formula & space group & system & observed & functional & remark & calculated band gap [eV] \\
\hline
B20 RuGe & P213 & +2% uniaxial strain along [111], other dimensions held & unstrained RuGe (B20 cubic, P213): band gap 0.15 eV (ceramic, electrical resistivity) & evGW@r2SCAN & doubtful & 0.28 \\
ThNa$_2$Br$_6$ & P-31m, trigonal & - & - & r2SCAN+D3(BJ) & - & 4.43 \\